Computed values

| crystal | space group | system | theory | remark | computed E_gap [eV] | measured |
|---|---|---|---|---|---|---|
| As2KTlZn2 | P-3m1 | using the KTlZn2P2 cell parameters | HSE06 | - | 0.8 | - |
| BaCaNbO6Ta | F-43m | [001] axis strained uniaxially by +3% | PBEsol+DMFT | - | 0.0 | - |
| Co3Ni4RuSi4 | P-1 | (100) biaxial strain, ε∥ = +2%, ε⊥ = 0 | HSE06 | - | 0.0 | - |
| CaLaNi4As4 | P4/mmm | - | HSE06 | - | 0.0 | - |
| O4TaY | P-4m2 | pressurized to 10 GPa | HSE06@PBE | - | 4.3 | O4TaY (phase not stated): optical gap 5.1 eV (undoped, absorption and luminescence spectra) |
| B2 PbTe | - | - | r2SCAN | - | 0.0 | PbTe (Fm-3m): band gap 0.32 eV (direct) |
| CoNiO3 | R-3 | - | optB88-vdW | - | 0.0 | - |
| ordered LuSe0.8S0.2 | I4/mmm | under biaxial strain of -1% in the (001) plane | HSE06 | - | 0.0 | - |
| CoMoNb | I4mm | - | PBEsol | - | 0.0 | - |
| GeNi2Pd2Ta | P4mm | - | HSE06 | - | 0.0 | - |
| Cl4KLa | P4/mmm | using the KLaBr4 cell parameters | BEEF-vdW | - | 2.3 | - |
| Ag2GeHgSe2Te2 | P1 | - | r2SCAN | - | 0.0 | - |
| CsO4OsRb | I-4 | ordered, space group I-4, 78% unlike pairs | B1WC | - | 2.3 | - |
| pyrochlore Lu2O7Pt2 | - | under biaxial strain of -2.4% in the (111) plane | mBJ | - | 2.4 | - |
| Co3Pd5 | P4/mmm | +1.5% biaxial strain in the (001) plane | r2SCAN | - | 0.0 | - |
| H6RhSc | R-3m | using the YRhH6 cell parameters | HSE06 | - | 1.1 | - |
| C5H5FBrN | P21/m | pressurized to 6 GPa | HSE06+D3 | - | 3.3 | - |
| AuS | P21/c | - | PBEsol | - | 0.2 | - |
| ordered MnAl1.5Ga1.5 | C222 | under biaxial strain of +2.4% in the (001) plane | HSE06 | - | 0.0 | - |
| AlCo3NiTa | R3m | - | r2SCAN | - | 0.0 | - |
| C12H4N2O2 | P-1 | - | r2SCAN+D3(BJ) | - | 0.3 | - |
| tetragonal perovskite O3SrZr | - | pressurized to 3 GPa | HSE06 | - | 5.3 | - |
| Ba2CsKSb2 | P-6m2 | - | MN12-SX | - | 1.0 | - |
| SrMgHg2In2 | P-3m1 | - | WC | - | 0.0 | - |
| NiSi4TiW2 | Pm | [010] axis strained uniaxially by +1.2% | HSE06 | - | 0.0 | - |
| AgF2 | Cmce | +0.5% biaxial strain in the (010) plane | HSE06+D3(BJ) | - | 0.0 | unstrained AgF2 (alpha-AgF2, Pbca): band gap 2.2 eV (ceramic, spectroscopic ellipsometry) |
| Ge4MnTe5 | I4 | - | HSE06 | not the ground state | 0.3 | - |
| Cd4MgS4Te | I-4m2 | - | PBEsol | - | 0.6 | - |
| V4CdO10 | Amm2 | -0.75% uniaxial strain along [001] | HSE06 | doubtful | 1.6 | - |
| Pt5Pd2Zn | I4/mmm | +1.2% biaxial strain in the (100) plane | PBEsol | - | 0.0 | - |
| Ir4S3Sb4Te | R3 | - | HSE06 | - | 1.8 | - |
| 2H-NiO3Sr | - | pressurized to 6 GPa | revM06 | - | 5.0 | - |